Calculated properties

rhombohedral BiFeO3 (R3c) / HSEsol / isotropic shear modulus 44.3 GPa / tensile modulus (isotropic) 118 GPa / orientation-averaged Poisson's ratio 0.332 / elastic stiffness c11 243 GPa / elastic stiffness c12 129 GPa / elastic stiffness c13 50.2 GPa; vs observed: C11 215 GPa (by acoustic pump-probe spectroscopy, on a single crystal)
skutterudite RhAs3 / MS2 / V/N 18.8 Å3/atom; vs observed: volume 18.86 Å³/atom (diffraction)
YNiC2 (Amm2, no. 38) / rVV10 / V/N 12.5 Å3/atom
Na2Ti3O7 (P21/m, no. 11) / r2SCAN+D4 / V/N 12.0 Å3/atom; vs observed: volume 12.16 Å³/atom (diffraction)
perovskite KMgF3 (Pm-3m, no. 221) / GGA-PBEsol / a-axis length 3.991 Å; vs observed: a = 3.973 Å (perovskite, pseudocubic one-formula cell)
L12 ScPt3 (Pm-3m) / GGA-PBEsol / V/N 15.4 Å3/atom; vs observed: volume 15.45 Å³/atom (diffraction)
Cs3Cu2I5 (Pnma, no. 62), r2SCAN+rVV10 optimized structure / HSE / calculated band gap 3.86 eV; vs observed: band gap 3.8 eV (single crystal)
alpha-GaAsO4 / r2SCAN+rVV10 / a-axis length 4.929 Å / c lattice constant 11.384 Å; vs observed: a = 5 Å (low quartz type)
inverse spinel NiFe2O4 (Imma, no. 74) / r2SCAN+U (remark: the highest polar mode's) / ωTO(Γ) 680 cm⁻¹
α-Na2B4O7 / vdW-DF3-opt2 / calculated band gap 4.42 eV
CdI2-type VCl2 (P-3m1) / r2SCAN+D4 / V/N 21.5 Å3/atom
B1 ZrN / optB86b-vdW / a-axis length 4.576 Å; vs observed: a = 4.585 Å (NaCl type, single crystal, neutron diffraction)
scheelite-type BaMoO4 / AM05 / a-axis length 5.606 Å / c lattice constant 12.758 Å; vs observed: a = 5.62, c = 12.82 Å (scheelite, X-ray diffraction)
diopside (CaMgSi2O6) (C2/c) / PBE0 (remark: of the electrons alone, at long wavelengths) / RI 1.66 / birefringence δ 0.0328; vs observed: refractive index 1.695 (powder, white light), size of the birefringence 0.029 (diopside, single crystal, natural gem material)
monoclinic Ga2S3 (Cc) / r2SCAN+rVV10 / a-axis length 11.124 Å / b 6.401 Å / c lattice constant 7.024 Å / unit cell parameter beta 121.02 deg; vs observed: a = 11.117, b = 6.404, c = 7.03 Å (powder, X-ray diffraction, on the paper's own axes)
cubic Laves phase NbCo2 / r2SCANh / V/N 13.1 Å3/atom; vs observed: volume 12.95 Å³/atom (diffraction)
scheelite-type PbWO4 (I41/a, no. 88) / GGA-PBE / a-axis length 5.541 Å / c lattice constant 12.270 Å; vs observed: a = 5.451, c = 12.034 Å (scheelite type)
spinel ZnFe2O4 / RPBE / frequency of the highest optical mode at Γ with LO–TO splitting 578 cm⁻¹
rock-salt TiN (Fm-3m) / HSE / Debye temp. 967 K; vs observed: Debye temperature 650 K
LaCuOTe (P4/nmm, no. 129) / GGA-PBEsol / a-axis length 4.134 Å / c lattice constant 9.175 Å; vs observed: a = 4.178 Å (single crystal, 153 K, single-crystal X-ray diffraction)
RbClO3 (R3m) / HSEsol (remark: without LO-TO splitting) / highest optical phonon frequency at Γ 1014 cm⁻¹
PrLuSe3 (Cmcm, no. 63) / AM05 / E_f -1.84 eV/atom
Tl2Te3 (Cc) / HSE06+D3 / V/N 32.6 Å3/atom; vs observed: volume 32.91 Å³/atom (diffraction)
A15 V3Si (Pm-3n) / r²SCAN / a-axis length 4.678 Å; vs observed: a = 4.712 Å